Simulation summary

We ran hybrid DFT (HSE06) on Pt4S2SeOTe4 in No. 8 (remark: doubtful: it includes the strain energy of another functional's geometry) and found that its energy of formation is -0.33 eV per atom. We ran DD-PBE0 on GaAlIn2S6 in No. 1 (keeping the In2AlGaSe6 lattice) and found that its theoretical band gap is 3.04 eV. When ReHf in No. 221 is calculated with SevenNet-0 (machine-learned potential), the shear modulus (Hill average) is 38.65 GPa, the Young's modulus (Hill average) is 109.0 GPa, the elastic constant C11 is 250.1 GPa, the elastic constant C12 is 179.9 GPa, the elastic constant C44 is 41.20 GPa and the Poisson's ratio (Hill average) is 0.411. When InZnZr2Sc8 in No. 139 is calculated with r²SCAN+SOC, the density of states within about 0.4 eV of the Fermi level is 1.238 states/eV per atom. In the lab, unstrained AuAg3Se2 (I4132) shows a band gap of 0.9 eV (powder, diffuse reflectance). We ran DFT (r2SCAN) on AuAg3Se2 in No. 155 (keeping the Ag3AuS2 lattice) and found that its theoretical smallest direct gap is 1.523 eV. We ran hybrid DFT (HSE06) on Li2InBS4 in I-4 and found that its theoretical band gap is 4.14 eV. Experiment gives AlN (P63mc) an electron mobility of 426 cm²/(V s) and a hole mobility of 14 cm²/(V s) (298 K). When B1 AlN is calculated with PBEsol on HSE06 bands+SOC, the electron mobility at 300 K (mean over directions) is 797.1 cm²/(V s), the electron mobility at 300 K (along the stress) is 797.1 cm²/(V s), the electron mobility at 300 K (across the stress, on average) is 797.1 cm²/(V s), the hole mobility at 300 K (mean over directions) is 70.16 cm²/(V s), the hole mobility at 300 K (along the stress) is 70.16 cm²/(V s) and the hole mobility at 300 K (across the stress, on average) is 70.16 cm²/(V s). When In2GaTeSe2 in P3m1 (-1.6% uniaxial strain along [11-20]) is calculated with r²SCAN+D3(BJ), the lattice constant a is 4.034 Å, the lattice constant c is 25.44 Å, the density is 5.473 g/cm³, the mean distance to the nearest neighbour is 2.625 Å, the shortest distance from In to its first shell of neighbours is 2.596 Å and the longest distance from In to its first shell of neighbours is 2.786 Å. We ran r²SCAN+SOC on ZrTiAs in I4/mmm (at 5 GPa) and found that its theoretical band gap is 0.00 eV. When Sc3AuIn2Al3 in P-62m is calculated with DFT (PBEsol), the density of states within about 0.2 eV of the Fermi level is 0.432 states/eV per atom, the shear modulus (Hill average) is 56.19 GPa, the Young's modulus (Hill average) is 140.1 GPa, the elastic constant C11 is 151.9 GPa, the elastic constant C12 is 52.70 GPa and the elastic constant C13 is 66.90 GPa. We ran DFT (r2SCAN) on AlAgSe2O8 in No. 12 and found that its mean electron mass is 0.46 electron masses. We ran MN15-L on AlInSc2N4 in No. 10 and found that its mean electron mass is 0.48 electron masses.